Calculations on the (11-20) surface of Ga3PAsSb [P3m1] (8.1 Å film) with DFT-LDA yield a computed smallest direct gap of 1.155 eV.

Calculations on Al4 O8 Si1 [C2/m] with DFT-LDA yield a computed smallest direct gap of 4.514 eV. Measurements on Al4 O8 Si1 (mullite, Pbam) find a band gap of 7.7 eV (single crystal, 2:1-mullite).

With rev-vdW-DF2, we obtain for Bi3SbS2TeSe3 [Cm] a computed smallest direct gap of 0.272 eV.

Calculations on the (111) face of antifluorite potassium chloroplatinate [Fm-3m] (5.8 Å thick layer) with HSE06@PBE yield a computed smallest direct gap of 3.546 eV.

With HSE06@PBE, we obtain for Ge3 S2 Se1 Sn3 Te3 [Cm] a computed smallest direct gap of 0.276 eV.

Calculations on the (0001) face of corundum-type gallia (6.8 Å thick layer) with revPBE yield a computed smallest direct gap of 3.027 eV. Experiment gives bulk Ga2O3 (α (corundum), R-3c) a smallest direct gap of 5.3 eV.

With WC, we obtain for rocksalt lead monoselenide a computed smallest direct gap of 0.319 eV. Measurements on PbSe (Fm-3m) find a smallest direct gap of 0.29 eV (rocksalt, 300 K, direct).

Calculations on the (010) face of silicon(IV) oxide [Cc] (8.8 Å thick layer) with HSE06@PBE yield a computed smallest direct gap of 3.547 eV. When bulk SiO2 (P42/mnm) is measured, the optical gap is 8.75 eV (single crystal, 290 K, optical absorption threshold).